| crystal | space group | case | theory | volume [Å³/atom] | lab value |
|---|---|---|---|---|---|
| terbium monobromide | R-3m, no. 166 | spin polarisation off | r²SCAN+D4 | 31.1 | - |
| zinc diphosphide | C2/c, no. 15 | - | r²SCAN+rVV10 | 18.8 | ZnP2 (P41212): volume 19.99 Å³/atom (diffraction) |